HSE06+D3 predicts that trigonal Bi2STeF2 (P3m1) has a volume per atom of 24 Å3/atom.
SevenNet-0 (machine-learned potential) predicts that cubic Be4Se3O (P-43m) has a volume per atom of 14 Å3/atom.
DFT (r2SCAN) gives tetragonal Ba2InO3F (P4/nmm) a volume per atom of 17 Å3/atom.
DFT (PBEsol) gives orthorhombic Ag2SiSe3 (Cmc2_1) a volume per atom of 24 Å3/atom.
DFT (PBEsol) gives trigonal SrMg2F6 (P-31m) a volume per atom of 14 Å3/atom.
DFT (PBEsol) gives orthorhombic BaLaCuS2Te (Cmcm) a volume per atom of 29 Å3/atom.
MS0 gives hexagonal KAuBr2 (P6_3/mmc) a volume per atom of 45 Å3/atom.
DFT (PBEsol) gives rhombohedral Rb4HgSb2 (R-3m) a volume per atom of 48 Å3/atom.
MACE-MPA-0 (machine-learned potential) gives In2Ga3Ge (Pm) (remark: doubtful) a volume per atom of 22 Å3/atom.
DFT (PBEsol) predicts that tetragonal Zr3Pt3Ge2C (I-4m2) has a volume per atom of 18 Å3/atom.
DFT (PBEsol) gives hexagonal BaF2 a volume per atom of 16 Å3/atom. In the lab, BaF2 (Fm-3m) shows a volume of 19.86 Å³/atom (diffraction).
DFT-LDA gives tetragonal Sc3Ir2Cu (P4/mmm) a volume per atom of 16 Å3/atom.